First-principles data

- KAlTi2O6 (P4/mmm): optB88-vdW calculated direct gap Eg,dir 1.245 eV
- W4S7Se (P3m1), +0.8% biaxial strain in the (0001) plane: r2SCAN+rVV10 calculated direct gap Eg,dir 1.279 eV
- Ba2O6PbTi (Amm2): HSEsol calculated direct gap Eg,dir 2.385 eV
- hexagonal GaP: HSE06@PBE calculated direct gap Eg,dir 2.034 eV; vs lab value: GaP (P63mc): band gap = 2.19 eV (nanostructure, film, 10 K, photoluminescence excitation)
- 2H-MoTe2: rev-vdW-DF2 calculated direct gap Eg,dir 1.025 eV; vs lab value: smallest direct gap = 1.03 eV (room-temperature photoluminescence)
- I6PdRb2 (Fm-3m), +3% axial strain in the [111] direction: HSE06+D3(BJ) calculated direct gap Eg,dir 0.447 eV
- LiInO2 (I41/amd), +1.2% biaxial strain in the (001) plane: PBEsol calculated direct gap Eg,dir 2.491 eV
- LaNbO4 (Cmmm): HSE06@PBE calculated direct gap Eg,dir 4.454 eV; vs lab value: LaNbO4 (monoclinic fergusonite, C2/c): band gap = 4.35 eV (powder, UV-vis diffuse reflectance)